Simulation summary

With HSE06+D3, we obtain for PbNaIF2 (#107) a magnetization M of 0.00 μ_B/atom.

With r2SCAN, we obtain for LiTi2V2O6 (C2/m) a formation enthalpy of -2.81 eV/atom.

With r2SCAN, we obtain for CuPb4O5 (#89) a formation enthalpy of -1.03 eV/atom.

With r2SCAN, we obtain for K2AgCl3F2 (P4/mmm) a D_calc of 3.14 g/cm³, an E_compound − E_competing phases of 65 meV/atom and an E_coh per atom of 2.93 eV/atom.

Calculations on Ni2Li11N5 (#8) with r2SCAN yield a mean atomic volume of 11.7 Å3/atom.

Calculations on KCrTe (P4/nmm) with r²SCAN+rVV10 yield a mean atomic volume of 28.8 Å3/atom.

Calculations on SbTeCl (P63mc) with r²SCAN+rVV10 yield a formation enthalpy of -0.56 eV/atom.

With PBE, we obtain for disodium tellurite (#144) a calculated lowest direct bandgap of 3.19 eV.

With PBE+U, we obtain for FeF3 (Immm) a mean atomic volume of 20.2 Å3/atom. Experimentally, FeF3 (R-3c) has a volume of 12.98 Å³/atom (diffraction).

Calculations on RbPbVO4 (P63) with r2SCAN yield a mean atomic volume of 19.1 Å3/atom.

With r²SCAN+U+rVV10, we obtain for MoLaO3 (#62) a magnetization M of 0.00 μ_B/atom.

With r2SCAN, we obtain for PtKAs (#193) a magnetization M of 0.00 μ_B/atom.

Calculations on Cu3O4 (#223) with r2SCAN yield a mean atomic volume of 10.3 Å3/atom.

With r2SCAN, we obtain for Ag2KSbS4 (#121) a D_calc of 4.13 g/cm³, an E_compound − E_competing phases of -1 meV/atom and an E_coh per atom of 3.11 eV/atom.

With r²SCAN+U, we obtain for lithium gallium oxide (#36) a formation enthalpy of -2.22 eV/atom.

With HSE06, we obtain for MoPbSe3 (#28) a calculated lowest direct bandgap of 1.10 eV.

With r2SCAN, we obtain for TlBCl4 (#121) a formation enthalpy of -1.17 eV/atom.

Calculations on perovskite potassium trifluorozincate with HSE06 yield a calculated energy gap of 6.36 eV.

Calculations on PbPoS3 (#62) with r²SCAN+rVV10 yield a D_calc of 6.54 g/cm³, an E_compound − E_competing phases of 22 meV/atom and an E_coh per atom of 3.27 eV/atom.

With r2SCAN, we obtain for PtNi2P6 (#4) a formation enthalpy of -0.51 eV/atom.

Calculations on ZrAg2F8 (#12) with r2SCAN yield a modulus of rigidity of 11 GPa and an elastic modulus of 29 GPa.

With r²SCAN+rVV10, we obtain for Cs2HgNiCl6 (I4/mmm) a magnetization M of 0.00 μ_B/atom.

Calculations on NaBiGe2O6 (R3) with HSE06 yield a calculated lowest direct bandgap of 3.37 eV.

Calculations on Co2NiPt (P42/mmc) with r2SCAN yield a maximum atomic magnetic moment μ_max of 2.15 μ_B, a saturation magnetisation μ_0M_s of 1.26 T, an absolute value of the spin polarization at EF of 60 % and an E(lowest non-FM order) − E(FM) of 162.6 meV per magnetic atom.

With r²SCAN+U, we obtain for perovskite CrCaO3 a maximum atomic magnetic moment μ_max of 1.63 μ_B, a saturation magnetisation μ_0M_s of 0.00 T and an E(lowest non-FM order) − E(FM) of -27 meV per magnetic atom. Experimentally, it has an ordered moment of 1.38 μB (orthorhombic GdFeO3-type perovskite, powder, for Cr, 1.8 K, zero-field muon spin rotation).

With r2SCAN, we obtain for Pt2CaGe2 (#129) a formation enthalpy of -0.83 eV/atom.

Calculations on orthorhombic yttrium orthochromite with PBEsol+DMFT at 600 K yield a magnetic-ion character at the poorer band edge in DMFT, set to 0 if gapless or if a wide band determines the gap of 77 % and a mean long-time local moment on chromium in dynamical mean-field theory of 2.9 μ_B.

With r2SCAN, we obtain for CuNi2Mn2 (#107) a maximum atomic magnetic moment μ_max of 3.74 μ_B, a saturation magnetisation μ_0M_s of 1.74 T, an absolute value of the spin polarization at EF of 21 % and an E(lowest non-FM order) − E(FM) of 16.9 meV per magnetic atom.

With r²SCAN+U, we obtain for α-sodium manganese(III) oxide (#12) a magnetization M of 0.00 μ_B/atom.

With r2SCAN, we obtain for Cr2Y2C3 (#12) a maximum atomic magnetic moment μ_max of 0.78 μ_B, a saturation magnetisation μ_0M_s of 0.00 T, an absolute value of the spin polarization at EF of 0.0 % and an E(lowest non-FM order) − E(FM) of -8.6 meV per magnetic atom.

With r2SCAN, we obtain for CuMn2NaP2 (#129) a magnetization M of 0.00 μ_B/atom.

With a fit to the RPA's screening (on r²SCAN's bands), we obtain for YCaNaF6 (#143) a screening wavenumber of 1.50 Å⁻¹.